Calculations on Sb2Te3 (P-3m1) (+3% uniaxial strain along [1-100], other dimensions held) with GW (G₀W₀@r2SCAN) yield a calculated band gap Eg of 0.59 eV. When unstrained Sb2Te3 (rhombohedral, R-3m) is measured, the band gap is 0.3 eV.
Calculations on Co2IrNi3Ga2 (P-4m2) (-0.75% biaxial strain in the (001) plane) with PBEsol+DMFT yield a largest screened d-shell local moment in the paramagnetic phase of 1.064 μB, a largest instantaneous d-shell magnetic moment of 1.666 μB and a quasiparticle mass enhancement of 2.270.
With DFT (r2SCAN), we obtain for K2NiF4-type Ca2GeO4 (I4/mmm) a calculated min. direct gap of 4.438 eV.
Calculations on a sheet of Ga2SeS with DFT (PBEsol) (remark: doubtful) yield a conduction band minimum below the vacuum level of 3.62 eV.
Calculations on Ba2ZnO3 (Immm) with hybrid DFT (HSE06) yield a calculated band gap Eg of 2.18 eV.
With MACE-MPA-0 (machine-learned potential), we obtain for ordered Mg0.5Zn0.5Sc2Se4 (F-43m) (-0.5% biaxial strain in the (001) plane) an E_strain of 0.257 meV per atom and an average in-plane stress (σxx + σyy)/2 (tensile > 0) of -0.333 GPa.
Calculations on BaGe2O3 (C2/c) (at 2 GPa) with GW (G₀W₀@HSE06) yield a strong-absorption onset (α = 10 μm⁻¹) of 3.553 eV, a reflectivity R(λ = 589 nm) of 13.45 %, a refractive index at a wavelength of 589 nm of 2.158, an optical extinction coefficient at a wavelength of 589 nm of 0.000, a refractive index at a wavelength of 193 nm of 1.896 and an optical extinction coefficient at a wavelength of 193 nm of 0.869.
With SevenNet-l3i5 (machine-learned potential), we obtain for TiPt (R-3m) an atomic volume of 15.6 Å^3/atom. Experimentally, TiPt (Pm-3m) has a volume of 16.26 Å³/atom (diffraction).
Calculations on HfTiVTe6 (P3m1) with rev-vdW-DF2 yield an atomic volume of 27.0 Å^3/atom.
Calculations on AgHg2ScSe2S2 (P1) with TM (remark: doubtful: it includes the strain energy of another functional's geometry) yield an E_form of -0.53 eV atom⁻¹.
With PET-MAD-S 1.6 (machine-learned potential), we obtain for La8Pd2Ag (C2/m) an atomic volume of 30.5 Å^3/atom.
With DFT (PBEsol), we obtain for HfScAl (P63/mmc) a near-Fermi-level density of states (DOS, window half-width ≈ 0.2 eV) of 1.525 states/eV per atom, a shear modulus (VRH average) of 42.22 GPa, a Hill-averaged Young's modulus of 110.1 GPa, a stiffness matrix element C11 of 153.2 GPa, a stiffness matrix element C12 of 97.65 GPa and a stiffness matrix element C13 of 45.44 GPa.
With DFT (r2SCAN), we obtain for Ti8CdCu3 (C2/m) (+1.2% uniaxial strain along [001]) an a-axis length of 8.330 Å, a b-axis lattice constant of 8.303 Å, a unit cell dimension c of 5.951 Å, a volumetric mass density of 5.912 g cm⁻³, an average nearest-neighbor distance of 2.740 Å and a shortest center-to-vertex distance in the Ti coordination polyhedron of 2.712 Å.
With DFT (PBEsol), we obtain for Y3TiCo8 (R3m) a near-Fermi-level density of states (DOS, window half-width ≈ 0.4 eV) of 1.272 states/eV per atom, a spin polarization near EF of -41.00 % and a largest single-site spin moment (m_max) of 1.001 μB.
Calculations on K2MgCoH6 (P-3m1) with hybrid DFT (HSE06) yield an incompressibility of 21 GPa.
Calculations on Co3Ni (P63/mmc) (at 8 GPa) with DFT (r2SCAN) yield a magnetic moment of 1.47 μB/atom.